Calculated properties

With DFT (PBEsol), we obtain for rhombohedral SnPb3S8 in R-3, rhombohedral a formation enthalpy of -0.29 eV per atom.
Experiment gives unstrained BiNbO4 (Pnna) a band gap of 3.08 eV (powder, diffuse reflectance). With hybrid DFT (HSE06), we obtain for BiNbO4 in Cmc21 (-1% biaxial strain in the (001) plane) a calculated bandgap energy of 3.70 eV.
With DFT (PBEsol), we obtain for NbAu4 in I4/m (-2.4% uniaxial strain along [001]) a softest optical mode frequency at q = 0 (negative if unstable) of 80.50 1/cm.
With r2SCAN+rVV10+SOC, we obtain for NbMo3Se2Te6 in P3m1 a calculated bandgap energy of 0.00 eV.
Calculations on trigonal Ta2W3Ru4 in P-3m1, trigonal with hybrid DFT (HSE06) (remark: doubtful) yield a DOS within ~0.2 eV of E_F of 0.691 states/eV per atom.
Calculations on cubic Fr2LuInI6 in Fm-3m, cubic with DFT (r2SCAN) yield a density of 5.000 g/cm3, an average nearest-neighbor distance of 3.300 Å, an a-axis length of 12.58 Å and an average distance from the Lu site to its 6 nearest neighbors of 2.969 Å.
Calculations on tetragonal SrSiP2 in I-42d, tetragonal with HISS yield an incompressibility of 63 GPa.
In experiments on unstrained SiC (6H, P63mc), the static permittivity is 9.7 (298 K). Calculations on 2H-SiC in P63mc (-4.5% uniaxial strain along [0001]) with DFT (PBEsol) yield a static relative permittivity of 10.6.
Calculations on monoclinic YHTeSe in Pm, monoclinic with r2SCAN+D3(BJ) yield a V/N of 27.0 Å³ per atom.
With hybrid DFT (HSE06), we obtain for CsCaSb in P4/nmm (on the lattice of CsSrSb) a calculated E_g^dir of 1.939 eV.
With TPSS, we obtain for ReCrB2 in Amm2 a DOS within ~0.2 eV of E_F of 0.601 states/eV per atom and an average v_F of 4.287 10⁵ m/s.
In the lab, Al0.5In0.5N (alloy, wurtzite, P63mc) shows an optical gap of 2.56 eV (film, sputtered on sapphire, degenerate n-type 10^20-10^21 cm-3, Burstein-Moss shifted). With hybrid DFT (HSE06), we obtain for trigonal InAlN2 in P3m1, trigonal (under 2.5 GPa pressure) a calculated E_g^dir of 2.218 eV.
With PET-OMat-S (machine-learned potential), we obtain for In7N2P4As in R3m (remark: without LO-TO splitting) a highest-frequency Γ mode without LO–TO splitting of 488 1/cm.
With DFT (r2SCAN), we obtain for FePt2In in P4/mmm (remark: not the ground state) a V/N of 15.7 Å³ per atom.
With optB86b-vdW, we obtain for hexagonal Ti2InN in P6_3/mmc, hexagonal a formation enthalpy of -1.20 eV per atom.
Calculations on trigonal LaHfSbO6 in P312, trigonal with r2SCAN+D3(BJ)-ATM (remark: without LO-TO splitting) yield a highest-frequency Γ mode without LO–TO splitting of 665 1/cm.
With B1WC, we obtain for trigonal In5GaSe3S3 in P3m1, trigonal ((0001)-plane biaxial strain: +0.75%) a calculated bandgap energy of 1.24 eV.
Calculations on LaNiBi2 in P4/nmm (on the lattice of LaPdBi2) with DFT (r2SCAN) yield a softest optical mode frequency at q = 0 (negative if unstable) of -42.79 1/cm.
With DFT (r2SCAN), we obtain for Sc3CuIn2 in P4/mmm a DOS within ~0.4 eV of E_F of 0.631 states/eV per atom, an electron spin polarization in an energy window around E_F of 8.15 %, an ω_max(Γ) of the simulation cell of 245.6 1/cm and a highest spin magnetic moment among all atomic sites of 0.392 μB.
Calculations on tetragonal K2TeBr4 in I4/mmm, tetragonal with hybrid DFT (HSE06) (remark: doubtful) yield a directionally averaged hole effective mass (harmonic mean) of 4.922 mₑ.
With optB88-vdW, we obtain for orthorhombic Ca3Pd6SnPb2 in Immm, orthorhombic a V/N of 20.6 Å³ per atom.
Calculations on tetragonal MgAg2SnTe4 in I-4, tetragonal (uniaxial strain ∥ [100]: -2.4%) with hybrid DFT (HSE06) yield a cell parameter along the c axis of 12.89 Å, a density of 5.370 g/cm3, an average nearest-neighbor distance of 2.783 Å, a minimum distance from Mg to its nearest neighbors of 2.794 Å, a maximum first-shell bond length around magnesium of 2.794 Å and an average lateral strain of 0.966 %.
With SCAN0, we obtain for trigonal CaBi2O6 in P-31m, trigonal a calculated bandgap energy of 3.55 eV.
Calculations on tetragonal Al4NSb3 in I-42m, tetragonal (+4.5% strain along [110], no Poisson relaxation) with r2SCAN+SOC yield a calculated E_g^dir of 0.382 eV.
With hybrid DFT (HSE06), we obtain for trigonal SrSnSeO6 in P312, trigonal a V/N of 13.6 Å³ per atom.
With hybrid DFT (HSE06), we obtain for cubic CdHe2TiF6 in Fm-3m, cubic a V/N of 13.8 Å³ per atom.
Calculations on tetragonal MgWRu2 in P4/mmm, tetragonal with DFT (r2SCAN) yield an ab-plane electron-phonon resistivity at 300 K of 11.71 μΩ·cm, a phonon-limited resistivity along the c axis at 300 K of 39.08 μΩ·cm, an electron-phonon coupling constant λ of 0.363 and an electron mean free path λ (300 K) of 20.10 nm.
With DFT (r2SCAN), we obtain for hexagonal Sc3AuGa3Si2 in P-62m, hexagonal a V/N of 17.4 Å³ per atom.
With OFR2, we obtain for tetragonal Ba2TaO4 in I4/mmm, tetragonal (under 6 GPa pressure) a calculated bandgap energy of 0.00 eV.
Calculations on tetragonal AgCaSbO4 in I-4, tetragonal with DFT (r2SCAN) yield a V/N of 19.4 Å³ per atom.
With v2-sregTM, we obtain for tetragonal CsK2AgO2 in I4/mmm, tetragonal a directionally averaged hole effective mass (harmonic mean) of 2.343 mₑ.
With hybrid DFT (HSE06), we obtain for monoclinic SrLi2GeS2Se2 in C2, monoclinic ((001)-plane biaxial strain: +1%) a calculated bandgap energy of 2.61 eV.